compound & symmetry & system & experiment & functional & remark & result \\
\hline
trigonal Pb₂SnSSe₂ & P3̄m1, trigonal & +1% biaxial strain in the (10-10) plane & - & BEEF-vdW & without LO-TO splitting & highest-frequency Γ mode without LO–TO splitting 191 1/cm \\
orthorhombic K₃TaS₂Se₂ & Fmm2, orthorhombic & - & - & r²SCAN & - & V/N 31.2 Å3/atom \\
hexagonal PtRh₅ & P6̄2m, hexagonal & - & - & r²SCAN & - & enthalpy of formation 0.05 eV atom⁻¹ \\
tetragonal ordered Hf₀.₅Zr₀.₅Au & P4mm, tetragonal & - & - & r²SCAN & - & enthalpy of formation -0.60 eV atom⁻¹ \\
Zr4SbC2As & P-6m2 & - & - & PET-OMAD-S (machine-learned potential) & without LO-TO splitting & highest-frequency Γ mode without LO–TO splitting 530 1/cm \\
cubic MnFe₇ & Fm3̄m, cubic & on the lattice of MnNi7 & - & HSE03 & - & computed energy gap 0.00 eV \\
A15 Nb3Si & Pm-3n & +3% biaxial strain in the (001) plane & - & r²SCAN & - & DOS within ~0.2 eV of E_F 1.177 states/eV per atom; total energy per atom referenced to zero strain 28.20 meV atom⁻¹; half-trace of the in-plane stress tensor (compression negative) 9.132 GPa \\
FeSi-type RuSi & - & -3% uniaxial strain along [001] & - & rVV10 & without LO-TO splitting & highest-frequency Γ mode without LO–TO splitting 433 1/cm \\
rhombohedral ordered In₀.₂₅Al₀.₇₅As₀.₅Sb₀.₅ & R3m, rhombohedral & +3% biaxial strain in the (0001) plane, other dimensions held & - & r²SCAN & - & total energy per atom referenced to zero strain 21.13 meV atom⁻¹; half-trace of the in-plane stress tensor (compression negative) 3.833 GPa \\
monoclinic SnPbGeTe₃ & Cc, monoclinic & - & - & HSEsol & - & computed energy gap 0.65 eV \\
CO2 & Pnma & at 2 GPa & CO2 (Pa-3) at ambient pressure: volume = 14.82 Å³/atom (150 K, diffraction) & rVV10 & - & V/N 12.3 Å3/atom \\
trigonal Pt₉CdIn₂ & P3̄m1, trigonal & - & - & HSE & - & lowest optical-branch frequency at the BZ center (negative for an imaginary mode) 63.99 1/cm \\
orthorhombic ScIrCu & Cmcm, orthorhombic & - & - & r2SCAN+D3(BJ)-ATM & - & computed energy gap 0.00 eV \\
K2HgBr2Cl2 & C2/m & - & - & r²SCAN & - & maximum zone-centre vibrational frequency of the computational cell 258.9 1/cm \\
wurtzite BeS & - & at 1.5 GPa & - & r²SCAN & - & lowest optical-branch frequency at the BZ center (negative for an imaginary mode) 165.3 1/cm; direction-averaged lattice contribution to the thermal conductivity at 300 K 134.8 W/m·K; lattice thermal conductivity perpendicular to the c axis at 300 K 136.2 W/m·K; c-axis lattice thermal conductivity at 300 K 131.8 W/m·K; isotropic average of the lattice thermal conductivity tensor at 300 K in the absence of isotopic disorder 145.2 W/m·K \\
half-Heusler HfPdSn & - & - & - & HSE12s & - & computed lowest direct band-gap energy E_dir 1.636 eV \\
rhombohedral TiMoS₄ & R3m, rhombohedral & -0.8% uniaxial strain along [1-100] & - & r2SCAN+D3(BJ) & - & DOS within ~0.2 eV of E_F 0.272 states/eV per atom; total energy per atom referenced to zero strain 0.619 meV atom⁻¹; uniaxial stress (tension positive) -1.401 GPa \\
tetragonal Rh₅Cd & P4/mmm, tetragonal & +2.4% uniaxial strain along [110], other dimensions held & - & HSE & - & DOS within ~0.2 eV of E_F 0.865 states/eV per atom; total energy per atom referenced to zero strain 8.636 meV atom⁻¹; uniaxial stress (tension positive) 7.868 GPa \\
trigonal ordered In₂.₅Al₀.₅N₂As & P3m1, trigonal & - & - & PET-MAD-S 1.6 (machine-learned potential) & - & bulk elastic modulus 100 GPa \\
monoclinic Rh₂Co₃Ni & C2/m, monoclinic & -1% uniaxial strain along [001] & - & PBEsol+DMFT & - & maximum PM-phase persistent d-shell moment 0.982 μB; largest instantaneous d-shell moment m_inst 1.708 μB; ratio of the quasiparticle effective mass to the band mass 2.219 \\
ThCr2Si2-type SrCo₂Si₂ & I4/mmm, tetragonal & -0.5% biaxial strain in the (001) plane & - & r²SCAN & - & DOS within ~0.2 eV of E_F 0.320 states/eV per atom; total energy per atom referenced to zero strain 0.591 meV atom⁻¹; half-trace of the in-plane stress tensor (compression negative) -1.103 GPa \\
monoclinic KRbCaZn₂Se₄ & Cm, monoclinic & - & - & GGA-PBEsol & - & Debye temperature from elastic constants 218.1 K \\
rhombohedral PtPbF₆ & R3̄, rhombohedral & on the lattice of NiPbF6 & - & HSE & - & computed lowest direct band-gap energy E_dir 4.618 eV \\
trigonal Rb₆OTe₂ & P3̄m1, trigonal & - & - & SevenNet-l3i5 (machine-learned potential) & - & G_H 6.97 GPa; Hill Young's modulus E_H 18.29 GPa; elastic stiffness coefficient c11 26.88 GPa; elastic stiffness coefficient c12 10.19 GPa; elastic stiffness coefficient c13 11.43 GPa; elastic stiffness coefficient c33 25.53 GPa \\
orthorhombic VNi₅ & Cmmm, orthorhombic & - & - & LDA & - & DOS within ~0.4 eV of E_F 1.130 states/eV per atom \\
tetragonal MnIr₃ & P4/mmm, tetragonal & - & - & MS1 & not the ground state & total magnetic moment per atom 0.00 Bohr magnetons per atom \\
orthorhombic Cs₂Ag₂HfS₄ & C222, orthorhombic & - & - & r²SCAN & - & electron effective mass m* 0.38 m_e \\
orthorhombic Mo₂N & Pnnm, orthorhombic & - & Mo2N (phase not stated): formation enthalpy = -19.5 kcal/mol (298 K) & HSE & doubtful: it includes the strain energy of another functional's geometry & enthalpy of formation -0.22 eV atom⁻¹ \\
monoclinic Rb₂GeF₂Cl₄ & C2/m, monoclinic & - & - & WC & doubtful: it includes the strain energy of another functional's geometry & enthalpy of formation -1.88 eV atom⁻¹ \\
rhombohedral ordered Hg₀.₂₅Zn₀.₇₅S₀.₂₅Te₀.₇₅ & R3m, rhombohedral & - & - & LDA & doubtful: it includes the strain energy of another functional's geometry & enthalpy of formation -0.35 eV atom⁻¹ \\
rhombohedral Na₂PbGeBr₆ & R3, rhombohedral & at 3 GPa & - & GGA-PBEsol & - & computed energy gap 2.05 eV \\
rhombohedral ordered Ga₀.₈Al₀.₂P₀.₆As₀.₄ & R3m, rhombohedral & +3% biaxial strain in the (10-10) plane & - & GGA-PBEsol & - & V/N 22.1 Å3/atom \\